Simulation summary

[DFT-HSE06] InBi2SbTe6, nanosheet, in-plane εxx = εyy = +0.5%: calculated minimum direct energy gap = 1.251 eV
[SevenNet-l3i5 (machine-learned potential)] Al2GaBP4 in Cm, #8: formation energy per atom = -0.4 eV atom⁻¹
[GW (G0W0@PBE)] beryllium chloride (BeCl2) in P-3m1, #164, -0.8% uniaxial deformation along [1-100]: calculated minimum direct energy gap = 8.534 eV
[DFT (LDA)] Cs3BrI2 in P4/mmm, #123: formation energy per atom = -2.0 eV atom⁻¹
[vdW-DF-cx] NiPS3 in C2/m, +3% uniaxial strain along [100], other dimensions held (remark: not the ground state): DOS near EF (about ±0.2 eV) = 0.607 states/eV per atom, DOS spin polarization near EF = 6.18 %, maximum spin magnetic moment on a single atom = 0.892 μB; vs experimental value: unstrained NiPS3 (monoclinic layered honeycomb, C2/m): ordered moment 1.05 μB (for Ni, quoted from earlier experiment)
[DFT-PBE] α-quartz BeF2 in P3121, +2.25% shear strain between [11-20] and [0001]: minimum optical phonon frequency ω_min at the Γ point (imaginary modes negative) = 74.30 1/cm, orientationally averaged electronic relative permittivity εr,∞ = 1.774, long-wavelength refractive index n∞ averaged over polarisation directions = 1.332; vs experimental value: unstrained BeF2 (amorphous): refractive index 1.3 (at 1-1.5 um wavelength)
[DFT-PBEsol] Ag3Cu3Sn2 in Pmm2: maximum first-shell Cu–neighbour separation r_max = 3.065 Å
[LAK] NiPtFe2 in Pmmm, #47, (010) biaxial strain, ε = -1.6%: DOS near EF (about ±0.2 eV) = 0.508 states/eV per atom, average Fermi velocity = 5.247 10⁵ m/s, DOS spin polarization near EF = -51.78 %, maximum spin magnetic moment on a single atom = 3.065 μB
[DFT-PBEsol] NbVAs2Cl2 in P2/m, #10, (010) biaxial strain, ε = +3%: calculated band gap = 0.0 eV
[DFT (LDA)] ZnCdHg2S2Te2 in P3m1, -1% biaxial strain in the (0001) plane: volume per atom = 27 Å³ per atom
[WC] PdAg2ZnAl4 in Amm2, +0.8% biaxial strain in the (010) plane (remark: doubtful): energy difference ΔE with respect to the unstrained lattice = 0.962 meV per atom
[PET-OMat-S (machine-learned potential)] Ga3As3N8 in Pm, #6: formation energy per atom = 0.3 eV atom⁻¹